DFT results

formula & space group & system & experiment & theory & remark & result \\
\hline
rhombohedral ordered Sn0.75Ge0.25Te & #160 & +2.4% isotropic strain within the (10-10) plane & - & PET-OMat-S (machine-learned potential) & - & volume 33.3 Å³ per atom \\
orthorhombic TiVGe2 & #47 & - & - & PET-OMat-S (machine-learned potential) & - & volume 15.4 Å³ per atom \\
orthorhombic HfFe6Ga6 & #71 & -1.5% isotropic strain within the (001) plane & - & LDA & - & longest distance from Fe to its first shell of neighbours 2.522 Å; strain normal to the (001) plane 1.014 % \\
YFeBC & P4mm & - & - & MACE-MPA-0 (machine-learned potential) & - & elastic constant C44 0.58 GPa \\
tetragonal BaTi2SnO6 & #123 & - & - & MACE-MPA-0+D3(BJ) (machine-learned potential) & without LO-TO splitting & top optical phonon 670 cm⁻¹ \\
monoclinic Hf2SnPtS8 & #10 & -0.8% [100] uniaxial strain & - & PBE+D3(BJ) & - & mean electron mass 0.48 electron masses \\
trigonal ordered TaS0.5Se1.5 & #156 & - & - & r2SCAN & - & density of states within about 0.2 eV of the Fermi level 0.734 states/eV per atom \\
tetragonal HfNi2Si2 & #139 & +1% isotropic strain within the (001) plane & - & PET-OMAD-S (machine-learned potential) & - & energy relative to the unstrained cell 1.197 meV/atom; mean in-plane stress, positive in tension 1.483 GPa \\
cubic LiAg2Ga & #225 & - & - & PBE+D3 & - & density of states within about 0.2 eV of the Fermi level 0.266 states/eV per atom; mean Fermi velocity 12.35 10⁵ m/s \\
In4Se3S & P3m1 & - & - & SevenNet-l3i5+D3(BJ) (machine-learned potential) & without LO-TO splitting & top optical phonon 263 cm⁻¹ \\
orthorhombic BaMnGa4O8 & #44 & - & - & r2SCAN & - & computed gap between filled and empty bands at the mesh's k-points, which can be wider than the band gap (0 if under 0.1 eV) 1.95 eV \\
ZnTiO3 & Pna21 & +3% biaxial strain in the (001) plane & - & r2SCAN & - & volume 10.4 Å³ per atom \\
trigonal Cd2HgF6 & #164 & +1.5% isotropic strain within the (0001) plane & - & PBEsol & - & mean electron mass 0.37 electron masses \\
BaCaSn2O6 & Pm & - & - & PBEsol & doubtful & hole mass (harmonic mean over directions) 1.103 m_e \\
tetragonal VNbO4 & #113 & cell parameters taken from TaNbO4 & - & LAK & - & largest spin moment on one atom 1.792 μB \\
monoclinic NiTi2S4 & #12 & - & - & revPBE & - & volume 16.7 Å³ per atom \\
tetragonal VCoNiSi6 & #107 & +3% isotropic strain within the (001) plane & - & MACE-MPA-0 (machine-learned potential) & - & volume 14.2 Å³ per atom \\
NbWO4 & Cmmm & at 2 GPa & - & PBE & - & lattice constant a 7.023 Å; lattice constant b 7.085 Å; lattice constant c 2.788 Å; density 8.156 g/cm³; mean distance to the nearest neighbour 2.003 Å \\
3C-SiC & #216 & +0.5% isotropic strain within the (111) plane & - & PET-OMat-S (machine-learned potential) & - & energy relative to the unstrained cell 0.916 meV/atom; mean in-plane stress, positive in tension 2.766 GPa \\
cubic In4Sb3N & #215 & - & - & PBEsol & without LO-TO splitting & top optical phonon 396 cm⁻¹ \\
monoclinic CaMnTe2 & #12 & - & - & PBE & - & energy of formation -0.82 eV per atom \\
1T-HfSe2 & P-3m1 & - & - & rev-vdW-DF2 & without LO-TO splitting & top optical phonon 215 cm⁻¹ \\
cubic SrTiO3 & Pm-3m & +1.6% biaxial strain in the (110) plane & - & PBEsol & - & lowest optical phonon at the zone centre (negative if imaginary) -167.4 cm⁻¹ \\
monoclinic LiNbP3O10H & #5 & - & - & MACE-MPA-0 (machine-learned potential) & - & volume 16.8 Å³ per atom \\
cubic FeTe & #225 & - & FeTe (P63/mmc): volume 17.67 Å³/atom (diffraction) & SCAN & not the ground state; doubtful & volume 20.7 Å³ per atom \\
monoclinic HfZrTi2O8 & #3 & - & - & LDA & doubtful & hole mass (harmonic mean over directions) 1.633 m_e \\
monoclinic Ir2Ni2SiGe3 & #6 & under 12 GPa pressure & - & AM05 & doubtful: the k-mesh, or the interpolation on it, may be too coarse & density of states within about 0.2 eV of the Fermi level 0.353 states/eV per atom \\
MgSnS2 & P4/nmm & - & - & r2SCAN+rVV10 & - & mean electron mass 0.59 electron masses \\
Ru & - & biaxially strained by +1.5% in the (10-10) plane, cell otherwise fixed & - & PBEsol & - & density of states within about 0.2 eV of the Fermi level 0.833 states/eV per atom; mean Fermi velocity 6.336 10⁵ m/s; energy relative to the unstrained cell 15.03 meV/atom; mean in-plane stress, positive in tension 11.88 GPa \\
hexagonal CuSe & #194 & NiAs-type before relaxation & - & MACE-MPA-0 (machine-learned potential) & - & energy relative to the P63/mmc structure 70.79 meV/atom \\
orthorhombic CrTiCN & #47 & shear strain of +4.5% between the [010] and [001] directions & - & MACE-MPA-0 (machine-learned potential) & - & energy relative to the unstrained cell 5.796 meV/atom; shear stress 4.700 GPa \\
hexagonal HfReS2Se2 & #187 & +3.6% isotropic strain within the (0001) plane & - & rev-vdW-DF2 & - & computed band gap 0.00 eV \\